Calculated properties

| crystal | space group | system | theory | result | expt. |
|---|---|---|---|---|---|
| cubic Mg2Ge | - | As at the Mg position, site fraction 1/32 | r2SCAN | unit-cell parameter a 6.368 Å; mean distance between the dopant and its 4 nearest neighbours 2.776 Å; relative change in mean atomic volume 0.077 % | - |
| chalcopyrite CuAlS2 | I-42d | Sb substituting for Al, 1 in 8 | r2SCAN | unit-cell parameter a 5.333 Å; lattice parameter c 10.66 Å; mean distance between the dopant and its 4 nearest neighbours 2.611 Å; relative change in mean atomic volume 3.215 % | - |
| NaFeH3 | P63/mmc | - | PBEsol | unit-cell parameter a 5.022 Å; lattice parameter c 4.538 Å; density ρ 2.743 g/cm³; avg. NN distance rNN 1.852 Å; minimum nearest-neighbour distance 1.685 Å | - |
| TiWN2 | #156 | - | r2SCAN | unit-cell parameter a 3.071 Å; lattice parameter c 11.64 Å; density ρ 9.072 g/cm³; avg. NN distance rNN 1.945 Å; minimum nearest-neighbour distance 1.928 Å | - |
| Li2TlAsS4 | I-42m | Mg substituting for Li, 1 in 8 | r2SCAN | unit-cell parameter a 6.630 Å; lattice parameter c 8.297 Å; mean distance between the dopant and its 4 nearest neighbours 2.494 Å; relative change in mean atomic volume 0.531 % | - |
| K2MgH4Cr2O10 | #2 | Se at the O position (site 2 of 5), site fraction 1/20 | HSE06 | unit-cell parameter a 5.843 Å; lattice constant b 6.680 Å; lattice parameter c 7.772 Å; mean shortest interatomic distance from the doping site 2.201 Å; relative change in mean atomic volume 6.612 % | - |
| VPt4SSe9 | #156 | As at the Se position (site 8 of 9), site fraction 1/27 | r²SCAN+D3(BJ) | unit-cell parameter a 3.694 Å; lattice parameter c 26.06 Å; mean distance between the dopant and its 3 nearest neighbours 2.461 Å; relative change in mean atomic volume -0.725 % | - |
| Ni5Si3 | #193 | - | r2SCAN | unit-cell parameter a 6.635 Å; lattice parameter c 4.664 Å | - |
| Ge6SSe4Te | #1 | - | PBEsol | unit-cell parameter a 3.937 Å; lattice constant b 6.819 Å; lattice parameter c 10.72 Å | - |
| Sr3Au4Cu2 | #12 | - | r2SCAN | unit-cell parameter a 11.37 Å; lattice constant b 4.532 Å; lattice parameter c 8.902 Å | - |
| VSn4S3Se7 | P3m1 | Bi substituting for Sn (site 2 of 4), 1 in 12 | rVV10 | unit-cell parameter a 3.829 Å; lattice parameter c 29.62 Å; mean distance between the dopant and its 6 nearest neighbours 2.884 Å; relative change in mean atomic volume 0.799 % | - |
| YSc3In2N6 | C2 | Hg substituting for In (site 1 of 2), 25% Hg | r2SCAN | unit-cell parameter a 5.656 Å; lattice constant b 9.974 Å; lattice parameter c 5.598 Å; mean distance between the dopant and its 6 nearest neighbours 2.434 Å; relative change in mean atomic volume 0.876 % | - |
| Y4SeS2 | #166 | Cl at the S position, site fraction 1/8 | r2SCAN | unit-cell parameter a 3.911 Å; lattice parameter c 38.43 Å; mean distance between the dopant and its 6 nearest neighbours 2.838 Å; relative change in mean atomic volume 0.161 % | - |
| Y4ZnC2Bi | P-6m2 | Zr substituting for Y (site 2 of 2), 1 in 16 | r2SCAN | unit-cell parameter a 3.636 Å; lattice parameter c 15.18 Å; mean distance between the dopant and its 3 nearest neighbours 2.273 Å; relative change in mean atomic volume -0.928 % | - |
| Mg3Ga2Si3N8 | #81 | - | r2SCAN | unit-cell parameter a 4.513 Å; lattice parameter c 8.478 Å | - |
| PbCl2-type CaF2 | - | - | HSE06 | unit-cell parameter a 5.960 Å; lattice constant b 3.607 Å; lattice parameter c 7.016 Å | a = 6.018, b = 3.614, c = 7.023 Å (single crystal, single-crystal X-ray diffraction, on the paper's own axes) |